DFT results

## Pd2Mn (Pnma)
r2SCAN results
volume per atom: 14.9 A^3/atom

## AlZnEr (P6_3/mmc)
r2SCAN results
formation energy: -0.50 eV per atom

## Co6Zr2B (Fm-3m)
r2SCAN results
site magnetic moment (max.): 0.71 Bohr magnetons
magnetic polarization J: 0.31 T
absolute DOS spin polarization at EF: 85 %
ferromagnetic stabilization energy relative to the lowest competing magnetic order: 17 meV per magnetic atom

## ZnGa2S4 (P-42m)
r2SCAN results
formation energy: -0.88 eV per atom

## Sr3Ag4Ga4 (Immm), (411) surface
r2SCAN results
surface energy per unit area: 0.66 J/m²

## Zn2MgSe3 (Cmc2_1)
HSEsol results
theoretical band-gap energy: 2.82 eV

## π-gadolinium borate (C2/c)
r2SCAN results
remark: the magnetic order is undecided
site magnetic moment (max.): 6.87 Bohr magnetons
magnetic polarization J: 0.48 T
ferromagnetic stabilization energy relative to the lowest competing magnetic order: -2 meV per magnetic atom
expt.: saturation moment per atom = 1.32 μB (powder, 2 K, magnetisation saturated in 9 T)

## Mg2Ge2As3P (C2), start: r²SCAN
GW (G₀W₀@r2SCAN) results
theoretical band-gap energy: 2.06 eV

## FeMg3O4 (Pm-3m)
a symmetry test for piezoelectricity results
maximum energy harvesting figure of merit e31,f²/ε: 0.0 GPa
hydrostatic piezoelectric strain constant: 0.0 pC/N
maximum shear piezoelectric coefficient: 0.0 pC/N
maximum thickness-shear mode (TSM) coupling k²: 0.0 %

## SnTi3O (Pm-3m)
r2SCAN, for the best-conducting or the mean polarisation results
remark: above a zero of ε1 at 0.70 eV that is too damped to count
lowest plasmon energy ħω_p (highest-conductivity or averaged polarization): 8.56 eV

## In5Bi3 (I4/mcm), (100) surface
LDA results
surface energy per unit area: 0.48 J/m²

## Ga2ZnTa (P4/mmm), spin-orbit: if heavy
Ziman's formula (on r2SCAN's electron-phonon coupling, with PBEsol's spin-orbit correction) results
phonon-limited TCR at 300 K (r2SCAN, including any SOC correction): 0.346 % per K

## SnLiI3 (Cmc2_1), (150) face
r2SCAN results
surface energy per unit area: 0.10 J/m²

## LaHCl2 (P6_3/mmc)
rev-vdW-DF2 results
volume per atom: 22.5 A^3/atom

## Nb3Li4TeO12 (P1)
r2SCAN, from the Fermi surface results
average plasma frequency ωp: 1.73 eV

## Ag2Mg3 (I4/mmm), (105) face
r2SCAN results
surface energy per unit area: 0.88 J/m²